Computed values

We ran r2SCAN on YAG (Y3Al5O12) (Ia-3d) and found that its formation energy is -3.58 eV per atom. As measured, Y3Al5O12 (Ia-3d) has a formation enthalpy of -7177 kJ/mol (298 K, calorimetry). We ran r2SCAN on the (111) surface of ScNi2 (Fd-3m) (ending in Sc over Ni) and found that its work function is 3.69 eV. When the (101) surface of SnSbSe3 (P21/m) (ending in Sb over Se) is calculated with r2SCAN+rVV10, the work function is 4.92 eV. We ran r2SCAN on the calcium bismuth oxide Ca5Bi3O12 (P-62m, No. 189) and found that its volume is 13.8 Å³ per atom. We ran r2SCAN on dilute-limit Te incorporation in intermetallic ZrNiBi (F-43m, No. 216) (remark: it replaces Bi) and found that its heat of solution at saturation is 0.67 eV and its change of volume is 3.9 Å³ per solute atom. We ran r2SCAN with HSE06 band edges on V_{O} in bismuth rhodium oxide BiRhO3 (Pnma, No. 62) (on the 8d position, fractional coordinates 0.19, 0.54, 0.67) and found that its emission width at 300 K (hole capture at charge -1) is 0.26 eV. We ran r2SCAN+rVV10 with HSE06 band edges on interstitial Cu in Pd3P2S8 (P-3m1) (in the growth that favours it most) and found that its formation energy with Fermi level in mid gap is 0.90 eV. We ran r2SCAN+U+rVV10 on the (001) surface plane of NiN4H10S2O8 (P-1, No. 2) (H termination above H and 2 O) and found that its tensile surface stress averaged over directions is 0.5 N/m. When F on O's site next to a vacancy of O in monoclinic ZrO2 (P21/c) is calculated with HSE06 (remark: at or just beyond a band edge in HSE06), the transition level above valence band (-1/-2) is 5.22 eV and the transition level below conduction band (-1/-2) is -0.02 eV. When Li_{Ca} in ordered Ba0.5Ca0.5O (Pnma, No. 62) is calculated with DD-RSH-CAM (remark: further charges may be stable), the transition level above valence band (+1/0) is 1.31 eV, the transition level below conduction band (+1/0) is 4.35 eV, the transition level above valence band (0/-1) is 1.79 eV and the transition level below conduction band (0/-1) is 3.88 eV. When Ru_{i} in ordered PbZr0.5Ti0.5O3 (R3m, No. 160) is calculated with DD-RSH-CAM (remark: further charges may be stable), the zero phonon line (hole capture at charge +1) is 2.58 eV, the relaxation energy (hole capture at charge +1) is 0.65 eV, the mean phonon energy (hole capture at charge +1) is 50 meV, the lower bound on the Huang Rhys factor (hole capture at charge +1) is 13.0, the classical barrier to nonradiative capture (hole capture at charge +1) is 1.42 eV and the emission peak if radiative (hole capture at charge +1) is 1.93 eV. When In_{Cd} in Cd2HgSe2S (Cmc2_1, No. 36) (in the growth regime where the defect forms most readily) is calculated with r2SCAN+rVV10 with HSE06 band edges, the formation energy with Fermi level in mid gap is -0.34 eV. We ran r2SCAN on VPbSbO6 (P312, No. 149) and found that its nearest neighbours (V–O) is 1.88 Å, its nearest neighbours (Sb–O) is 1.98 Å and its nearest neighbours (Pb–O) is 2.55 Å. When the (110) surface plane of gadolinium molybdenum oxide GdMoO4 (I4_1/amd, No. 141) (2 O termination above GdMo, from the bulk band edges) is calculated with r2SCAN+U, the ionization energy is 5.19 eV. When carbon interstitial migration in rhombohedral YOF (-2 charge state) is calculated with r2SCAN (remark: At the highest saddle the closed shell isn't the lowest electronic state; this method missed its lab check), the migration barrier (within the (0 0 1) plane) is 2.53 eV. We ran r2SCAN on Zr2TaC2 (C2/c) and found that its nearest neighbours (Ta–C) is 2.13 Å and its nearest neighbours (Zr–C) is 2.30 Å. We ran r2SCAN with HSE06 band edges on F on S's site in Ca5SeS4 (C2/m) (site 4i at 0.4 0 0.1, in the growth that favours it most) and found that its formation energy with Fermi level at valence band top (charge +1) is -1.94 eV and its formation energy with Fermi level at valence band top (charge 0) is 1.24 eV. When Hf_{i} in Hf2TeS6 (C2/m, No. 12) is calculated with r2SCAN+rVV10 with HSE06 band edges (remark: further charges may be stable), the transition level above valence band (+1/0) is 1.75 eV and the transition level below conduction band (+1/0) is 0.01 eV. We ran HSE06 on the (100) surface of CrAsO4 (Imma) (ending in O (out of 3 O) over CrAsO2, from the bulk band edges) and found that its electron affinity is 5.05 eV. When a chemically disordered alloy of (VxAl1−x)2O3 (x = 0.125) (R-3c, No. 167) is calculated with HSE06, the calculated band gap is 3.40 eV. We ran r2SCAN on the (011) surface plane of bismuth niobium oxide BiNbO4 (P-1, No. 2) (O termination above O, O and Nb, from the bulk band edges) and found that its ionization energy is 7.90 eV. We ran HSE06 on Tm_{Mo} in MoSeS (P-3m1, No. 164) (remark: further charges may be stable; 4f levels left out) and found that its transition level above valence band (0/-1) is 0.23 eV and its transition level below conduction band (0/-1) is 1.03 eV. When the (102) surface plane of copper tantalum sulfide CuTaS3 (Pnma, No. 62) (S termination above S) is calculated with r2SCAN, the filled surface states above valence top is 0.27 eV, the empty surface states below conduction bottom is 0.24 eV and the tensile surface stress averaged over directions is 0.2 N/m. When In_{Cd} in wurtzite-stannite CdCu2GeSe4 is calculated with DD-RSH-CAM, the transition level above valence band (+1/0) is 1.34 eV and the transition level below conduction band (+1/0) is 0.00 eV.